Compound; Space group; Case; lab value; Theory; Remark; Result
Ag₂MoBr₆; R-3; +1% uniaxial strain along [11-20]; -; r2SCAN+rVV10; -; "length of lattice vector c 17.79 angstrom; ρ_calc 5.401 g cm⁻³; average distance from each atom to its closest neighbor 2.622 angstrom; smallest first-neighbour distance of silver 2.803 angstrom; d_max from Ag to its first coordination shell 2.877 angstrom; mean lateral strain ε_lat -0.374 %"
KGaGeO4; I-4; -; -; M11-L; doubtful; harmonic mean of the directional hole effective masses 4.377 mₑ
BaLa₅Se₈; I-4; -; -; SevenNet-0 (machine-learned potential); -; heat of formation -2.07 eV/atom
Ba₅B₃O₉F; Cm; -; Ba5B3O9F (Pnma): volume 16.12 Å³/atom (293 K, diffraction); PBEsol; -; V/N 17.0 Å^3/atom
Nb₈Fe; I4/mmm; -; -; MACE-MPA-0 (machine-learned potential); -; "elastic stiffness constant C44 18.48 GPa; Voigt-Reuss-Hill Poisson ratio ν_VRH 0.415; polycrystalline longitudinal sound velocity 5.215 km/s; polycrystalline transverse sound velocity 1.986 km/s; Debye temperature from elastic constants 258.9 K"
Fe3Cu; Pm-3m; -; -; r2SCAN; doubtful: this method may have relaxed the cell to another structure than the given one; "DOS within ~0.2 eV of EF 0.943 states/eV per atom; Fermi-surface average of vF 2.651 10⁵ m/s; spin polarisation in the vicinity of the Fermi level -69.29 %; elastic stiffness constant C11 129.1 GPa; elastic stiffness constant C12 207.8 GPa; elastic stiffness constant C13 144.7 GPa"
C₁₆F₈I₂; P2₁/c; at 2 GPa; -; HSE06+D3(BJ); -; calculated smallest direct gap 2.769 eV
Hf₂ZrGeO₈; I-42m; -; -; MACE-MPA-0 (machine-learned potential); -; heat of formation -3.19 eV/atom
RuCu₈; I4/mmm; -; -; PET-OMat-S (machine-learned potential); -; heat of formation 0.13 eV/atom
TlNiScF₆; P312; -; -; optB88-vdW; -; V/N 16.5 Å^3/atom
GdTlSe₂; R-3m; -; -; PBEsol; -; bulk elastic modulus 44 GPa
MnCo; Pm-3m; +1.5% uniaxial strain along [001]; -; PBEsol+SOC; -; "DOS within ~0.2 eV of EF 0.902 states/eV per atom; max. atomic spin moment ms 2.740 Bohr magnetons; largest orbital moment magnitude on any atom 0.041 Bohr magnetons"
RbNa₂AgO₂; I4/mmm; -; -; MS0; -; heat of formation -1.08 eV/atom
LuNbO4; I41/a; on the lattice of LuBiO4; -; r2SCAN; doubtful; harmonic mean of the directional hole effective masses 2.314 mₑ
MnCd₂; P4/mmm; -; -; PBEsol+SOC; not the ground state; "DOS within ~0.2 eV of EF 0.688 states/eV per atom; max. atomic spin moment ms 3.413 Bohr magnetons; largest orbital moment magnitude on any atom 0.004 Bohr magnetons"
GaAl₂N₃; Amm2; -; GaAl2N3 (alloy, P63mc): band gap 4.87 eV (film, optical transmittance and reflectance); HSE06; -; calculated band gap 3.71 eV